According to PBEsol, TiNbIr2SiGe in P3m1 (1 + 1 superlattice) has an elastic Debye temperature of 397.7 K.

According to HSE06, MoAs2 in Cmc21 has a density of states within about 0.4 eV of the Fermi level of 0.153 states/eV per atom.

According to PBEsol, Al2Si2SbP in Pc (2 + 2 superlattice) has a hole mass (harmonic mean over directions) of 0.319 m_e.

According to PBEsol, Hf2TaNbMn4 in P4/mmm (1 + 1 superlattice) has a computed band gap of 0.00 eV.

At the HSE12 level, Ca1 La1 Se2 in P4/mmm shows a volume of 27.3 Å³ per atom.

According to PET-OMat-S (machine-learned potential), Fe2 Ni5 Pd5 in Pmma (superlattice with 2/2 periodicity) has a formation energy of -0.05 eV per atom.

According to BEEF-vdW, Cd2 K1 Na1 Sb2 in P-3m1 has a density of states within about 0.4 eV of the Fermi level of 0.125 states/eV per atom.

At the PBEsol level, Ag4 Au2 Ni1 Pt1 in Pc (superlattice with 2/2 periodicity) shows a magnetic moment of 0.05 μB per atom.

At the r²SCAN level, Ge1 O4 Ti1 in Cmmm (superlattice with 1/1 periodicity) shows a median energy of the optical transitions of 7.135 eV.

According to PBEsol+SOC, Cu2 Gd1 Lu1 Si2 in P-3m1 (superlattice with 1/1 periodicity) has a magnetic moment of 1.17 μB per atom.

According to PBEsol, Ca1 Cd1 O2 in P4/nmm (superlattice with 4/4 periodicity) has a computed band gap of 0.62 eV. Measurements on Cd0.5Ca0.5O (alloy, Fm-3m) find an optical gap of 2.83 eV.

According to OFR2, Zr4In2AlGa in Cmmm (1 + 1 superlattice) has a formation energy of -0.43 eV per atom.

According to LDA, Al2 As1 P1 in P-6m2 (superlattice with 1/1 periodicity) has a density of states within about 0.4 eV of the Fermi level of 0.214 states/eV per atom and a highest zone-centre vibration of the computed cell of 389.9 cm⁻¹.

According to PBEsol, Ba2 Mo1 O8 W1 in I-4 (superlattice with 1/1 periodicity) has an electron effective mass of 1.80 electron masses.

According to r2SCAN+D3(BJ), a sheet of GaSe (two layers, turned 180°, Se over Se) has an electron affinity of 3.73 eV.

At the PET-MAD-S 1.6 (machine-learned potential) level, As1 Bi1 Lu4 Sb2 in R-3m (superlattice with 1/1 periodicity) shows a bulk modulus of 66 GPa.